Calculated properties

tetragonal Pt7LuCa2P3 (space group No. 119) by PBEsol → mean atomic volume 17.0 Å^3/atom
PbGe3O8 (space group C2/m) by PBEsol → mean atomic volume 10.5 Å^3/atom
trigonal LuCaNaF6 (space group No. 143) by PBEsol → mean atomic volume 11.8 Å^3/atom
hexagonal Cu7Ag (space group No. 187) by GFN1-xTB (tight binding) → mean atomic volume 16.0 Å^3/atom
Zr4CdC3 (space group P63/mmc) by PBEsol → mean atomic volume 15.3 Å^3/atom
triclinic C18H12F4 (space group No. 2), under uniaxial strain of +2% in the [010] direction by r2SCAN+D3(BJ) → mean atomic volume 9.9 Å^3/atom; vs experimental value: unstrained C18H12F4 (P-1): volume 10.41 Å³/atom (183 K, diffraction)
Hf2SnS4Te2 (space group P3m1), -1.6% biaxial strain in the (0001) plane by rev-vdW-DF2 → mean atomic volume 24.8 Å^3/atom
orthorhombic HgAgSI (space group No. 51) by r2SCAN → mean atomic volume 29.9 Å^3/atom; vs experimental value: volume 29.06 Å³/atom (diffraction)
monoclinic ordered CdSe0.6Te0.4 (space group No. 12), at a pressure of 1.5 GPa by PBEsol → mean atomic volume 23.8 Å^3/atom
monoclinic Al2Ba3GeSi (space group No. 15) by r2SCAN → mean atomic volume 31.8 Å^3/atom
La3Ag2NiGa2Sn (space group Ima2) by r2SCAN → mean atomic volume 23.3 Å^3/atom
monoclinic Nb2Se3 (space group No. 11) by HSE06 → mean atomic volume 20.1 Å^3/atom; vs experimental value: volume 20.02 Å³/atom (diffraction)
tetragonal GaNaS2 (space group No. 122) by PBEsol → mean atomic volume 22.5 Å^3/atom
trigonal Zn2Cd2S3Se (space group No. 156) by PBEsol → mean atomic volume 22.8 Å^3/atom
tetragonal Li8AuCu (space group No. 88), biaxially strained by +1% in the (001) plane by r2SCAN+SOC → mean atomic volume 16.0 Å^3/atom
trigonal NiCuAl4Ru6 (space group No. 156) by PBEsol → mean atomic volume 13.4 Å^3/atom
orthorhombic BiAg2AsSe4 (space group No. 74) by PET-MAD-S 1.6 (machine-learned potential) → mean atomic volume 23.3 Å^3/atom
orthorhombic ordered InP0.25Sb0.75 (space group No. 23) by PET-OMat-S (machine-learned potential) → mean atomic volume 26.5 Å^3/atom
monoclinic Co2Ru2MoNb (space group No. 8), biaxially strained by -1.5% in the (001) plane by PBEsol → mean atomic volume 12.9 Å^3/atom
rhombohedral NbTaCr2C4 (space group No. 166), R-3m atomic arrangement with 40% mixed pairs by PBEsol → mean atomic volume 9.7 Å^3/atom
tetragonal InRuHfSc (space group No. 99) by SCAN → mean atomic volume 18.9 Å^3/atom
Y3Ni3Sn (space group Cmcm) by MACE-MPA-0 (machine-learned potential) → mean atomic volume 20.4 Å^3/atom
R-phase TiNi (space group No. 147), biaxially strained by -2% in the (0001) plane by MEAM (force field) → mean atomic volume 13.2 Å^3/atom; vs experimental value: unstrained TiNi (P-3): volume 13.66 Å³/atom (diffraction)
rhombohedral GaIn2Sc2N5 (space group No. 166) by r2SCAN+rVV10 → mean atomic volume 11.4 Å^3/atom
tetragonal Al3AgMn2 (space group No. 123), under uniaxial strain of -4.5% in the [001] direction by PBEsol → mean atomic volume 13.5 Å^3/atom
orthorhombic Al8Ni2PtIrW4 (space group No. 42) by r2SCAN → mean atomic volume 14.2 Å^3/atom
trigonal HgMg5S4Se2 (space group No. 156), biaxially strained by -4.5% in the (11-20) plane by MACE-MPA-0 (machine-learned potential) → mean atomic volume 24.2 Å^3/atom
AgScF4 (space group P4/mmm) by PET-MAD-S 1.6+D3(BJ) (machine-learned potential) → mean atomic volume 12.4 Å^3/atom
rhombohedral Cr2SrKRbO8 (space group No. 160), biaxially strained by +1.5% in the (0001) plane by HSE06 → mean atomic volume 16.2 Å^3/atom
monoclinic IrCu2Mn3Si6 (space group No. 12) by SevenNet-0 (machine-learned potential) → mean atomic volume 12.0 Å^3/atom
CuAlSe2 (space group Pmn21) by PBEsol → mean atomic volume 21.5 Å^3/atom; vs experimental value: CuAlSe2 (I-42d): volume 21.54 Å³/atom (diffraction)
cubic In2La6C (space group No. 225), at a pressure of 6 GPa by MACE-MPA-0 (machine-learned potential) → mean atomic volume 26.5 Å^3/atom